Formula & Symmetry & System & Functional & Atomic volume [Å3/atom] & lab value \\
\hline
Ca$_3$Cu$_2$P$_4$Zn$_2$ & P-3m1, No. 164 & -3% uniaxial deformation along [0001] & DFT (PBEsol) & 17.8 & unstrained Ca3Cu2P4Zn2 (P-3m1): volume = 18.71 Å³/atom (diffraction) \\
Ba6ZrSe8 & Fm-3m & - & PET-OMAD-S (machine-learned potential) & 35.7 & - \\